crystal & symmetry & system & method & calculated minimum direct band gap [eV] & experiment \\
\hline
hexagonal YAlO3 & P63/mmc & - & HSEsol & 5.74 & - \\
monoclinic copper germanium sulfide & - & geometry: r2SCAN & PBE0 & 1.84 & band gap = 1.59 eV (exciton photoluminescence) \\
seligmannite PbCuAsS3 & - & - & SCAN & 0.98 & band gap = 1.33 eV (295 K) \\
marcasite-type ruthenium diphosphide & - & geometry: r2SCAN & G0W0 from HSE06 & 1.60 & - \\